Computed values

Calculations on AlGaNAs [No. 160] with r²SCAN+rVV10 yield a ρ of 4.613 g/cm³, an average nearest-neighbor distance ⟨dNN⟩ of 2.030 Å, a lattice parameter along the a axis of 3.027 Å, a c of 25.26 Å and an average distance from the As site to its first coordination shell of 2.467 Å. Calculations on SnBaO2 [No. 129] (constrained to the PbSnO2 lattice) with rev-vdW-DF2 yield an average nearest-neighbor distance ⟨dNN⟩ of 2.282 Å and an average nearest-neighbor distance at the 4-coordinate Ba site of 2.387 Å. Calculations on rock-salt LiCl [No. 225] (+1.6% strain applied along the [001] axis) with GW (G0W0@PBE) yield a calculated band gap of 8.99 eV. In the lab, unstrained LiCl (rock-salt, Fm-3m) shows a band gap of 9.5 eV (approximate). With SevenNet-0 (machine-learned potential), we obtain for Cs2GeI6 [No. 225] (-1.2% strain applied along the [110] axis) a total energy per atom referenced to zero strain of 0.146 meV per atom and a stress along the uniaxial loading direction (positive for tension) of -0.087 GPa. With DFT-PBE, we obtain for In2CdGeO6 [No. 187] (at p = 10 GPa) a dilatation ΔV/V of -7.632 %. Calculations on SbI4 [No. 74] with vdW-DF (remark: doubtful) yield a DOS near EF (about ±0.4 eV) of 0.764 states/eV per atom. With DFT-r2SCAN, we obtain for NiO [R-3m] a calculated band gap of 2.39 eV. Measurements on NiO (R-3m) find a band gap of 4.0 eV (powder, O K-edge x-ray emission and absorption). With HSEsol, we obtain for hexagonal GeO2 (remark: doubtful: it includes the strain energy of another functional's geometry) a total-energy difference E − E_P3121 of 0.01 meV per atom.